## (010)-oriented Cu2ZnSiSSe3 surface [Cm, monoclinic], 7.7 Å film
hybrid DFT (HSE06) results
ionisation energy: 6.1 eV

## Rh3Al4 [R-3m], neutral Rh vacancy (11-fold site), 28-atom cell, Rh-rich
DFT (r2SCAN) results
ΔEf: 2.2 eV

## Hf8C4N3 [C2/m], Ti substituting for Hf (next to 4 C and 1 N), 1 in 16
DFT (PBEsol) results
N(E) within ~0.4 eV of EF: 0.252 states/eV per atom

## scandium chromium hydride (Sc2CrH6) [Fm-3m, cubic]
PET-OMat-S+D3(BJ) (machine-learned potential) results
G_VRH: 69.49 GPa
Young's modulus (Voigt–Reuss–Hill average): 171.6 GPa
single-crystal elastic constant C11: 215.3 GPa
single-crystal elastic constant C12: 54.06 GPa
single-crystal elastic constant C44: 62.92 GPa
Poisson's ratio νH in the Hill approximation: 0.235

## L12 Ni3Ge [Pm-3m, cubic], Be_Ni, 1 in 24
r2SCAN+rVV10 results
N(E) within ~0.4 eV of EF: 0.492 states/eV per atom

## BiSO3F [P2_1/m, monoclinic]
DFT (r2SCAN) results
remark: doubtful
hole effective mass (harmonic mean over directions): 1.703 m0

## Ag3In [P63/mmc]
DFT (PBEsol) results
average volume per atom: 18 Å3/atom
observed: Ag3In (Pm-3m): volume 17.79 Å³/atom (diffraction)

## Hf2Zr3TiFeSe2 [Cm, monoclinic]
r2SCAN+rVV10 results
formation enthalpy: -0.6 eV/atom